Computed values

r²SCAN run on gallium mononitride, thin film exposing the (110) face, about 8 Å thick, with scandium in place of the outermost gallium finished: electron affinity = 2.2 eV
HSEsol run on Mg3SeTe2 (Cc), (010) surface, 20.0 Å film finished: electron affinity = 3.2 eV
rVV10 run on ScTeI (P3m1), sheet, 1 layer (remark: doubtful) finished: electron affinity = 3.9 eV
r2SCAN+D3(BJ)-ATM run on Zn₂SnSiN₄ (No. 31), (010)-oriented surface, 11.2 Å slab finished: electron affinity = 3.8 eV
HISS run on LiAlTe2 (I-42d), (110) surface, 6.7 Å film finished: electron affinity = 3.5 eV
r²SCAN run on CsHSe (P21/m), (100) surface, 9.5 Å film finished: electron affinity = 1.1 eV
PBEsol run on Sr4Sb2O (I4mm), (100) surface, 4.9 Å film finished: electron affinity = 1.7 eV
mBEEF run on Y2GeCl2 (P-3m1), sheet, 2 layers finished: electron affinity = 4.2 eV
HSE06 run on ordered Sn₀.₂₅Ge₀.₇₅ (No. 10), (100)-oriented surface, 13.6-Å-thick slab passivated with hydrogen (remark: doubtful: this k-mesh is coarse for a metal) finished: electron affinity = 4.1 eV
vdW-DF-cx run on In₄GaAsSb₄ (No. 119), (100)-oriented surface, 9.0 Å slab finished: electron affinity = 3.9 eV
HISS run on zinc-blende ZnPo, (110)-oriented surface, 15.5 Å slab finished: electron affinity = 3.9 eV
r2SCAN+rVV10 run on SnAt₂, Al atom occupying a Sn lattice site in a sheet, substituted fraction x = 1/12 finished: electron affinity = 3.9 eV
HSE06 run on Mg2CdZn2Se5 (R3m), (11-20) surface, 4.1 Å film finished: electron affinity = 3.1 eV
BLYP+D3 run on Cd3S2Se (Cc), (010) surface, 7.3 Å film finished: electron affinity = 3.9 eV
r2SCAN+D3(BJ) run on WMo2Se3Te3 (Cm), sheet, 1 layer (remark: doubtful) finished: electron affinity = 3.6 eV
PBEsol+D3 run on InGaSeTe (P3m1), sheet, 2 layers (remark: doubtful) finished: electron affinity = 5.1 eV
vdW-DF-cx run on wurtzite cadmium(II) telluride (No. 186), (101̄0)-oriented surface, 15.8 Å slab finished: electron affinity = 4.3 eV [observed: CdTe (F-43m): electron affinity 4.28 eV]
HSE06 run on CsC2N5 (C2/c), (001) surface, 6.0 Å film finished: electron affinity = 1.4 eV
LDA run on PdCrO₄ (No. 109), (110)-oriented surface, 4.5 Å slab finished: electron affinity = 6.4 eV
LDA run on CdZn₄SSe₄ (No. 119), (100)-oriented surface, 4.0 Å slab finished: electron affinity = 3.6 eV
TM run on RbAu₂PSe₄ (No. 23), (001)-oriented surface, 13.1 Å slab finished: electron affinity = 3.5 eV
vdW-DF-C09 run on barium hafnium sulfide (No. 167), (101̄0)-oriented surface, 6.1 Å slab finished: electron affinity = 3.7 eV
TASK run on RbPS₃ (No. 71), (110)-oriented surface, 21.4 Å slab finished: electron affinity = 2.6 eV
r²SCAN run on HgBiAs (No. 156), (112̄0)-oriented surface, 10.2 Å slab finished: electron affinity = 3.8 eV